Simulation summary

formula, space group, case, functional, remark, result, experimental value
tetragonal ordered Mg0.5Cd0.25Zn0.25O, "P-4m2, no. 115", +2% biaxial strain in the (001) plane, r²SCAN, -, lattice parameter along the a axis 3.374 angstrom; c 9.084 angstrom; volumetric mass density 4.663 g/cm3; mean nearest-neighbour distance 2.008 angstrom; minimum distance from Zn to its nearest neighbors 1.993 angstrom; maximum first-shell bond length around zinc 1.993 angstrom, -
rhombohedral CsK2Cu3As2, "R-3m, no. 166", -, TM, -, ΔH_f -0.27 eV/atom, -
monoclinic K4HClBr2, "P2/m, no. 10", +0.75% biaxial strain in the (001) plane, r²SCAN, -, lattice parameter along the a axis 7.824 angstrom; unit-cell parameter b 4.518 angstrom; c 7.748 angstrom; volumetric mass density 2.269 g/cm3; mean nearest-neighbour distance 3.120 angstrom; minimum distance from Cl to its nearest neighbors 3.136 angstrom, -
tetragonal Sc3Ni2Cd, "P4/mmm, no. 123", -, BLYP, -, lowest zone-center optical phonon frequency (negative if imaginary) 76.74 1/cm, -
monoclinic In5GaAs2P4, "C2, no. 5", -, r²SCAN, -, computed E_g (direct) 0.829 eV, -
tetragonal LuTe, "P4/nmm, no. 129", -, CHGNet 0.3.0 (machine-learned potential), doubtful: it relaxed to a cell whose proportions differ from the given one's by over 8%, volume per atom 27.6 A^3/atom, LuTe (Fm-3m): volume = 26.48 Å³/atom (diffraction)
KNaMg2Sn4O10F2, C2/m, -, r²SCAN, -, lowest zone-center optical phonon frequency (negative if imaginary) 36.77 1/cm, -
Cs2HfCl4Br2, I4/mmm, -, HSE06, doubtful: it includes the strain energy of another functional's geometry, ΔH_f -2.08 eV/atom, -
rhombohedral Ba3In4O9, "R3, no. 146", -, r²SCAN, -, volumetric mass density 6.829 g/cm3; mean nearest-neighbour distance 2.255 angstrom; lattice parameter along the a axis 5.914 angstrom; c 24.45 angstrom; mean distance between the indium site and the 6 closest atoms 2.191 angstrom, -
trigonal MgZn2As2, "P-3m1, no. 164", -, PBEsol, -, VRH shear modulus G 33.05 GPa; Young's modulus E in the Hill approximation 85.33 GPa; C11 128.1 GPa; C12 52.67 GPa; C13 32.80 GPa; C33 121.7 GPa, -
rhombohedral CuInAl3GaO8, "R3m, no. 160", -1% biaxial strain in the (0001) plane, HSE06, -, volume per atom 10.0 A^3/atom, -
monoclinic Ca3AlGaAs4, "C2, no. 5", -, r²SCAN, -, "reciprocal of the direction-averaged inverse hole effective mass 0.268 m_e; highest zone-center phonon frequency of the computed cell 345.1 1/cm; energy of mixing ΔE_mix (reference states: Ca3Al2As4 and Ca3Ga2As4, both in space group C2/c) 0.412 meV atom⁻¹", -
BaPdCuGa, R3m, -, PET-OMat-S (machine-learned potential), -, lowest zone-center optical phonon frequency (negative if imaginary) 51.04 1/cm, -
monoclinic Zn7Se2S4Te, "Cm, no. 8", -, r2SCAN+D3(BJ)-ATM, -, computed VBM–CBM gap 1.53 eV, -
tetragonal CoAl2Cu, "P4/mmm, no. 123", -, v2-sregTM, -, magnetic moment 0.15 Bohr magnetons per atom, -
orthorhombic CaNiO2, "Cmcm, no. 63", -, PBEsol, -, magnetic moment 0.11 Bohr magnetons per atom, -